First-principles data

BaGeSiS4 (P21/m) | r²SCAN and r²SCAN+rVV10 | ion-clamped dielectric constant: 5.02 | ionic permittivity: 5.05 | refraction index: 2.24 | linear birefringence: 0.207 | sub-bandgap reflectance: 0.147 | electronic part of the polarisability (αel): 24.3 Å³ per formula unit
cobalt silicofluoride (R-3) | r²SCAN+U and HSE06 | ion-clamped dielectric constant: 2.08 | ionic permittivity: 2.86 | refraction index: 1.44 | linear birefringence: 0.003 | sub-bandgap reflectance: 0.033 | electronic part of the polarisability (αel): 5.62 Å³ per formula unit
WSe2 (P63mc) | r²SCAN and r²SCAN+rVV10 | ion-clamped dielectric constant: 11.6 | ionic permittivity: 0.12 | refraction index: 3.41 | linear birefringence: 1.322 | sub-bandgap reflectance: 0.298 | electronic part of the polarisability (αel): 11.6 Å³ per formula unit [measured: WSe2 (P63/mmc): refractive index 4.5 (at 589 nm, only one index listed); WSe2 (layered, uniaxial, P63/mmc): size of the birefringence 1.34 (at 1550 nm, optically negative, spectroscopic ellipsometry)]
Sm2TiO5 (Pnma) | HSE06 | ion-clamped dielectric constant: 3.90 | refraction index: 1.97 | linear birefringence: 0.021 | sub-bandgap reflectance: 0.107 | electronic part of the polarisability (αel): 13.4 Å³ per formula unit
Y5W2O12 (C2/m) | r²SCAN+U and HSE06 (remark: has imaginary modes) | ion-clamped dielectric constant: 4.42 | refraction index: 2.10 | linear birefringence: 0.341 | sub-bandgap reflectance: 0.126 | electronic part of the polarisability (αel): 32.0 Å³ per formula unit | maximum polar LO phonon wavenumber: 839 cm⁻¹
K2LiAlH6 (R-3m) | r²SCAN | ion-clamped dielectric constant: 3.14 | ionic permittivity: 4.58 | refraction index: 1.77 | linear birefringence: 0.014 | sub-bandgap reflectance: 0.078 | electronic part of the polarisability (αel): 12.1 Å³ per formula unit
copper monoxide (P42/mmc) | PBEsol+U | ion-clamped dielectric constant: 8.52 | ionic permittivity: 2.15 | refraction index: 2.92 | linear birefringence: 0.509 | sub-bandgap reflectance: 0.240 | electronic part of the polarisability (αel): 3.71 Å³ per formula unit [measured: CuO (C2/c): electronic permittivity 6.45 (polycrystal, ellipsometry), refractive index 2.634 (at 589 nm); CuO (tenorite, C2/c): size of the birefringence 0.54 (single crystal)]
AgScTe2 (P-3m1) | r²SCAN and r²SCAN+rVV10 | ion-clamped dielectric constant: 14.1 | ionic permittivity: 11.3 | refraction index: 3.75 | linear birefringence: 0.127 | sub-bandgap reflectance: 0.336 | electronic part of the polarisability (αel): 20.2 Å³ per formula unit